Simulation summary

- SnGe2C5 [R3m]: DFT-PBEsol cell volume per atom 12 A^3/atom
- ordered Sr0.5Ca0.5GeSe2 [P2/m], (001) plane strained biaxially by +1.2%: r²SCAN+rVV10 cell volume per atom 26 A^3/atom
- ordered Ga0.5In0.5As0.5Sb0.5 [P3m1], (11-20) plane strained biaxially by -0.75%: DFT (r2SCAN) cell volume per atom 28 A^3/atom
- ordered LiGa0.5Al0.5Se2 [I-42m]: hybrid DFT (HSE06) cell volume per atom 23 A^3/atom
- H2HgNCl [Pmma], -0.5% uniaxial strain along [010]: HSE06+D3 cell volume per atom 15 A^3/atom
- pyrochlore Y2Hf2O7: AM05 cell volume per atom 13 A^3/atom
- La4SnSe3 [I4/mmm], +1.6% strain applied along the [100] axis: DFT (r2SCAN) cell volume per atom 31 A^3/atom
- Au3Al [R-3m]: DFT-PBEsol cell volume per atom 17 A^3/atom
- Li2SrSnTe2Se2 [Fmm2]: MACE-MPA-0 (machine-learned potential) cell volume per atom 29 A^3/atom
- Ti2Co3Al [P4/mmm]: AM05 cell volume per atom 12 A^3/atom
- Mg3CaO4 [Pmmm]: PET-OMat-S+D3(BJ) (machine-learned potential) cell volume per atom 11 A^3/atom
- GaAlNSb [P3m1]: DFT (r2SCAN) cell volume per atom 18 A^3/atom
- MgTiGa2 [P4/mmm]: DFT (r2SCAN) cell volume per atom 16 A^3/atom
- VMoSi2C4 [P3m1]: hybrid DFT (HSE06) cell volume per atom 11 A^3/atom
- wurtzite CdO [P63mc], started as Cmc21: DFT (r2SCAN) cell volume per atom 16 A^3/atom [expt.: CdO (Fm-3m): volume 12.94 Å³/atom (diffraction)]
- hcp Au [P63/mmc]: DFT-PBEsol cell volume per atom 17 A^3/atom [expt.: volume 17.77 Å³/atom (diffraction)]
- PdNi2Ga [P4/mmm]: hybrid DFT (HSE06) (remark: doubtful: it relaxed to a cell whose proportions differ from the given one's by over 8%) cell volume per atom 13 A^3/atom
- Li4HCl2Br [P2/m]: DFT-PBEsol cell volume per atom 16 A^3/atom
- TiS2 [C2/m]: PET-OMAD-S (machine-learned potential) cell volume per atom 18 A^3/atom [expt.: TiS2 (P-3m1): volume 19.14 Å³/atom (diffraction)]
- ordered Mg0.25Hg0.375Zn0.375Se [P3m1]: hybrid DFT (HSE06) cell volume per atom 26 A^3/atom
- Y2PdAl6 [P-3m1]: optB88-vdW cell volume per atom 19 A^3/atom
- CaCu4In [F-43m], +0.75% strain applied along the [001] axis: DFT (r2SCAN) cell volume per atom 16 A^3/atom
- Ni3Al2Si [P4/mmm]: HSE12 cell volume per atom 11 A^3/atom
- Rb2PtS2 [Immm]: MACE-MPA-0+D3(BJ) (machine-learned potential) cell volume per atom 26 A^3/atom [expt.: volume 26.33 Å³/atom (diffraction)]